Formula	Symmetry	Case	Theory	Remark	Result	lab value
Sc₄TiO₈	C2/m, No. 12	ε_biax = +0.75% in the (010) plane	HSE06	-	theoretical lowest direct bandgap 4.646 eV; strain energy per atom 1.178 meV atom⁻¹; average in-plane stress (tensile positive) 2.037 GPa	-
Hf₂ZrTiS₈	Pm, No. 6	-	rVV10	doubtful: the cell and its end members may not have kept one structure	energy of mixing ΔE_mix (reference states: HfZrS₄ and HfTiS₄, both in space group P2/m) 6.482 meV atom⁻¹	-
TaGe₂	P6₂22, No. 180	under +2.25% shear between [0001] and [11̄00]	HSE06	without LO-TO splitting	highest-frequency Γ mode without LO–TO splitting 256 cm-1	-
1T-PdSe₂	-	-	rev-vdW-DF2	-	atomic volume 20.5 Å3/atom	PdSe2 (Pbca): volume = 21.20 Å³/atom (diffraction)
Cu₂HgSiS₄	Pc, No. 7	-	r2SCAN	-	theoretical lowest direct bandgap 0.998 eV	-
SrLa₂TiO₆	R3̄, No. 148	-	SevenNet-l3i5 (machine-learned potential)	without LO-TO splitting	highest-frequency Γ mode without LO–TO splitting 634 cm-1	-
Na₂Li₂SrP₂	R3̄m, No. 166	-	HSE06	-	single-crystal elastic constant C33 61.70 GPa; single-crystal elastic constant C44 27.89 GPa; Poisson's ratio ν_H in the Hill approximation 0.182; polycrystalline longitudinal sound velocity 5.731 km s⁻¹; transverse sound velocity v_t of the polycrystalline aggregate 3.572 km s⁻¹; elastic-constant Debye temperature T_D 426.3 K	-
Zr₂RuSi₂	P4/mbm, No. 127	-	PET-OMat-S (machine-learned potential)	-	single-crystal elastic constant C44 112.4 GPa; Poisson's ratio ν_H in the Hill approximation 0.257; polycrystalline longitudinal sound velocity 6.627 km s⁻¹; transverse sound velocity v_t of the polycrystalline aggregate 3.789 km s⁻¹; elastic-constant Debye temperature T_D 489.4 K	-